{"compound": "orthorhombic RhPd₃", "space_group": "Pmmn", "method": "DFT (LDA)", "net magnetization [μ_B/atom]": 0.23}
{"compound": "MgCd5S6", "space_group": "C222", "method": "DFT-PBEsol", "reciprocal of the direction-averaged inverse hole effective mass [m₀]": 0.351}
{"compound": "orthorhombic LaRuIrAsP", "space_group": "Imm2", "method": "MS0", "remark": "doubtful: it includes the strain energy of another functional's geometry", "total energy with respect to the C2221-ordered phase [meV atom⁻¹]": -4.783}
{"compound": "S", "space_group": "P21/c", "system": "at 6 GPa", "method": "rev-vdW-DF2", "volume [Å³ per atom]": 19.6, "experimental value": "S (Fddd) at ambient pressure: volume 25.76 Å³/atom (298 K, diffraction)"}
{"compound": "orthorhombic Lu₂S₂Te", "space_group": "Immm", "method": "DFT (r2SCAN)", "volume [Å³ per atom]": 28.3}
{"compound": "orthorhombic Ga₆AlP₃As₄", "space_group": "Imm2", "method": "PET-MAD-S 1.6 (machine-learned potential)", "softest optical mode frequency at q = 0 (negative if unstable) [cm⁻¹]": 50.95}
{"compound": "W3Mo4", "space_group": "Fmm2", "method": "MACE-MPA-0 (machine-learned potential)", "shear modulus (VRH average) [GPa]": 131.2, "Young's modulus E in the Hill approximation [GPa]": 348.4, "VRH Poisson's ratio": 0.327, "vL (polycrystal) [km s⁻¹]": 6.035, "polycrystalline transverse sound velocity [km s⁻¹]": 3.059, "Debye temperature ΘD from the average sound velocity [K]": 406.7}
{"compound": "trigonal LiYbAg₂Sb₂", "space_group": "P3̄m1", "system": "+1.5% isotropic strain within the (0001) plane", "method": "hybrid DFT (HSE06)", "calculated band gap Eg [eV]": 0.00}
{"compound": "ScSi", "space_group": "Pnma", "method": "DFT (LDA)", "near-Fermi-level density of states (DOS, window half-width ≈ 0.2 eV) [states/eV per atom]": 0.521}
{"compound": "tetragonal Y₄InTe₂S", "space_group": "I4/mmm", "method": "PET-OMat-S (machine-learned potential)", "volume [Å³ per atom]": 27.7}
{"compound": "tetragonal Rb₂IrCl₂Br₄", "space_group": "I4/mmm", "system": "keeping the Cs₂IrCl₂Br₄ lattice", "method": "MS-PBEl", "net magnetization [μ_B/atom]": 0.11}
{"compound": "trigonal W₂MoTiTe₈", "space_group": "P3m1", "method": "r2SCAN+rVV10", "near-Fermi-level density of states (DOS, window half-width ≈ 0.4 eV) [states/eV per atom]": 0.229}
{"compound": "tetragonal Y₅SiS₄", "space_group": "I4/m", "method": "rMS-RPBEl", "near-Fermi-level density of states (DOS, window half-width ≈ 0.2 eV) [states/eV per atom]": 0.350}
{"compound": "NaLaHf2O6", "space_group": "R3", "method": "r2SCAN-L", "volume [Å³ per atom]": 13.2}
{"compound": "C10H10Br2N2Pd", "space_group": "C2/m", "system": "-3% biaxial strain in the (100) plane, other dimensions held", "method": "rVV10", "remark": "doubtful", "average electron effective mass [m₀]": 1.63}
{"compound": "CH7P7O4", "space_group": "Pc", "system": "at 1.5 GPa", "method": "rVV10", "a [Å]": 3.736, "length of lattice vector b [Å]": 8.449, "length of lattice vector c [Å]": 16.36, "mass per unit volume [g cm⁻³]": 1.941, "average nearest-neighbour interatomic distance [Å]": 1.500, "minimum first-shell coordination distance d_min of P [Å]": 1.418}